Computed values

Crystal  Symmetry  Functional  Computed band-gap energy [eV]  measured
trigonal As2 Hg1 O6  P-31m  HSE06  2.57  -
WSi  P213  HSE06  0.00  -
triclinic Mg8 O16 V5  P1  HSE06  1.37  -
orthorhombic Cu3PS4 (copper(I) tetrathiophosphate)  Pmn21  r2SCAN  1.39  -
YGa3N4  Cm  HSE06  2.55  -
WRu3  P-6m2  r2SCAN+rVV10  0.00  -
orthorhombic Ag1 S4 Y6  Cmcm  r2SCAN  0.00  -
monoclinic HfW2O8 (hafnium tungstate)  C2/c  DD-r2SCANH with spin-orbit coupling  5.89  -
LaIr  Cmcm  r2SCAN  0.00  -
trigonal F9 Ni2 Pb1  P321  r2SCAN  0.28  -
monoclinic Au1 Ba6 Ir1  C2/m  r2SCAN  0.00  -
rhombohedral ordered ZnSe0.8S0.2  R3m  DD-r2SCANH with spin-orbit coupling  2.79  ZnSe0.8S0.2 (P63mc): band gap 2.84 eV (nanostructure, UV-vis absorption edge)
monoclinic Ag2 Ge1 S3 Se1 Zn1  Cm  HSE06  1.44  -
rhombohedral C6H9AsO6 (arsenic(III) acetate)  R3c  HSE06  6.31  -
CdC6H6O6N2·5H2O  C2/c  G0W0 with spin-orbit coupling  7.23  -
monoclinic Ca7 Cr1 O16 Zr4  Cm  HSE06  3.40  -
rhombohedral Ac1 Ge1 Ni2  R-3m  r2SCAN  0.00  -
Ca3Mo2O7  Cmc21  HSE06  1.62  -
tetragonal Be16 Mg1 Se32 Zn15  I-4  B3LYP  3.74  -
triclinic Ge8 Ni1 Sn3 Te12  P1  HSE06  0.00  -
ScWN2  P-1  G0W0 with spin-orbit coupling  0.65  -
Zr3Al3N  Fd-3m  HSE06  0.00  -
MnPdO4  P21/c  HSE06  1.52  -
monoclinic Mg32 Pb1 Rh31 Si32  Cm  PBEsol  0.00  -